cubic Laves phase LaRh<sub>2</sub> | r²SCANh | volume: 18.5 Å³ per atom; vs lab value: volume = 18.63 Å³/atom (diffraction)
bismuth tellurochloride [P6<sub>3</sub>mc] | revPBE+D3 | volume: 31.7 Å³ per atom
B1 rubidium iodide | r²SCANh | volume: 50.7 Å³ per atom; vs lab value: volume = 49.47 Å³/atom (diffraction)
hcp yttrium [P6<sub>3</sub>/mmc] | revPBE+D3 | volume: 31.3 Å³ per atom; vs lab value: volume = 33.79 Å³/atom (diffraction)
ThSi2 [P6/mmm] | r²SCAN-L | volume: 20.4 Å³ per atom; vs lab value: volume = 20.38 Å³/atom (diffraction)
tetragonal BiOI [P4/nmm] | DFT-PBE | volume: 28.1 Å³ per atom; vs lab value: volume = 24.34 Å³/atom (295 K, diffraction)
AlB2-type niobium diboride [P6/mmm] | revTPSS | volume: 9.1 Å³ per atom
linnaeite (tricobalt tetrasulfide) | r²SCAN0 | volume: 15.7 Å³ per atom; vs lab value: volume = 14.91 Å³/atom (diffraction)
hexagonal hafnium diboride | B3LYP | volume: 10.1 Å³ per atom; vs lab value: volume = 9.90 Å³/atom (diffraction)
cesium bismuth bromide perovskite | r²SCAN0 | volume: 39.5 Å³ per atom; vs lab value: volume = 38.79 Å³/atom (diffraction)
tetragonal scheelite bismuth vanadate | vdW-DF-cx | volume: 12.7 Å³ per atom; vs lab value: BiVO4 (Pbcn): volume = 13.51 Å³/atom (diffraction)
scheelite-type BaWO4 [I41/a] | vdW-DF3-opt2 | volume: 16.7 Å³ per atom
Ba<sub>2</sub>YInTe<sub>5</sub> [Cmc2<sub>1</sub>] | DFT (r2SCAN) | volume: 37.2 Å³ per atom; vs lab value: volume = 35.49 Å³/atom (153 K, diffraction)
AuCu3-type LuPt<sub>3</sub> | SCAN | volume: 16.2 Å³ per atom; vs lab value: volume = 16.33 Å³/atom (diffraction)
rutile germanium dioxide | r²SCAN+D3 | volume: 9.2 Å³ per atom; vs lab value: volume = 9.26 Å³/atom (diffraction)
Heusler Ni<sub>2</sub>MnIn | LAK | volume: 14.6 Å³ per atom; vs lab value: volume = 14.01 Å³/atom (diffraction)